First-principles data

1. δ-hafnium nitride: DFT-PBEsol volumetric mass density 14.06 g/cm^3, mean nearest-neighbour distance 2.248 angstrom, unit-cell edge length a 4.497 angstrom, average distance from the Hf site to its 6 nearest neighbors 2.248 angstrom; vs experiment: density 13840 kg/m³, or 13.84 g/cm³, a = 4.52 Å (experimental value quoted from Structure Reports)
2. Y2STe2 (space group P-6m2): DFT-PBE total (electronic + ionic) dielectric constant 16.4
3. Bi2Sb2SeTe5, atomically thin sheet: DFT-HSE06 (remark: doubtful) conduction band minimum below the vacuum level 4.16 eV
4. Zn3Mg4O7 (space group Cm), uniaxial [001] strain of +3%, laterally clamped: SevenNet-l3i5 (machine-learned potential) E(ε) − E(0) 7.900 meV atom⁻¹, uniaxial tensile stress (negative in compression) 8.549 GPa
5. MnFeNi2 (space group Pmmm): SevenNet-l3i5 (machine-learned potential) volume 11.3 Å3/atom
6. ZnCu6Ge (space group P-6m2): DFT-PBEsol DOS near EF (about ±0.2 eV) 0.304 states/eV per atom
7. BaSrZrSnO6 (space group F-43m), +3% uniaxial strain along [001]: PW91 E(ε) − E(0) 8.803 meV atom⁻¹, uniaxial tensile stress (negative in compression) 6.382 GPa
8. hexagonal close-packed tin: DFT-r2SCAN DOS near EF (about ±0.2 eV) 0.491 states/eV per atom, average electron speed at the Fermi level 12.99 10⁵ m/s, energy relative to the diamond cubic phase 243.4 meV atom⁻¹
9. PbHfSr2O6 (space group P4/mmm): DFT (LDA) calculated lowest direct band-gap energy E_dir 0.774 eV
10. tungsten diselenide (WSe2) (space group P6_3/mmc), same cell size and shape as WS2: r2SCAN+rVV10 calculated E_gap 0.84 eV; vs experiment: unstrained WSe2 (P63/mmc): band gap 1.2 eV (indirect)
11. TiTa2CN2 (space group Amm2): r2SCAN+rVV10 calculated E_gap 0.00 eV
12. CuMo (space group P4/mmm): DFT-PBEsol (remark: without LO-TO splitting) highest-frequency Γ mode without LO–TO splitting 258 1/cm
13. TiZrGe2 (space group Amm2), under uniaxial strain of +1.5% in the [100] direction: SCAN DOS near EF (about ±0.2 eV) 0.423 states/eV per atom
14. Pb2SnO4 (space group P42/mbc), at 4 GPa: AM05 electron effective mass m* 0.28 m_0
15. Ni3Pt2CoSi6 (space group P4mm): DFT-r2SCAN (remark: doubtful: it includes the strain energy of another functional's geometry) formation energy -0.43 eV atom⁻¹
16. barium indate (Ba2In2O5) (space group Ima2), uniaxial [100] strain of +2%, laterally clamped: PET-OMat-S (machine-learned potential) E(ε) − E(0) 2.847 meV atom⁻¹, uniaxial tensile stress (negative in compression) 2.515 GPa
17. WTiO5 (space group Pmn2_1), -1.5% (100) biaxial strain: DFT-PBE unit-cell edge length a 3.846 angstrom, lattice parameter b 3.860 angstrom, unit cell dimension c 12.50 angstrom, volumetric mass density 5.578 g/cm^3, mean nearest-neighbour distance 1.818 angstrom, shortest center-to-vertex distance in the W coordination polyhedron 1.781 angstrom
18. SnO, sheet, +1% biaxial strain in its plane: PBEsol+SOC calculated E_gap 2.83 eV
19. SnZrSr2O6 (space group I4/m), +0.75% (100) biaxial strain: DFT-PBEsol unit cell dimension c 8.320 angstrom, volumetric mass density 5.861 g/cm^3, mean nearest-neighbour distance 2.177 angstrom, shortest center-to-vertex distance in the Zr coordination polyhedron 2.078 angstrom, maximum first-shell Zr–neighbour separation r_max 2.085 angstrom, out-of-plane strain normal to (100) -0.588 %
20. zinc metastannate (ZnSnO3) (space group Pnma): DFT-PBEsol calculated lowest direct band-gap energy E_dir 1.248 eV; vs experiment: ZnSnO3 (R-3): band gap 3.7 eV (powder, optical absorption)
21. cuprous oxide (Cu2O) (space group Pn-3m), under uniaxial strain of -2% in the [110] direction: MACE-MPA-0 (machine-learned potential) volume 13.2 Å3/atom; vs experiment: unstrained Cu2O (Pn-3m): volume 12.97 Å³/atom (diffraction)
22. B3N2As (space group P63/mmc), on the lattice of B3N2P: DFT-HSE06 calculated lowest direct band-gap energy E_dir 0.255 eV
23. VMo3Te2S6 (space group Pm), +0.8% uniaxial strain along [100]: rev-vdW-DF2 DOS near EF (about ±0.4 eV) 0.404 states/eV per atom
24. Ge3Si5 (space group Amm2): PBE0 calculated lowest direct band-gap energy E_dir 1.891 eV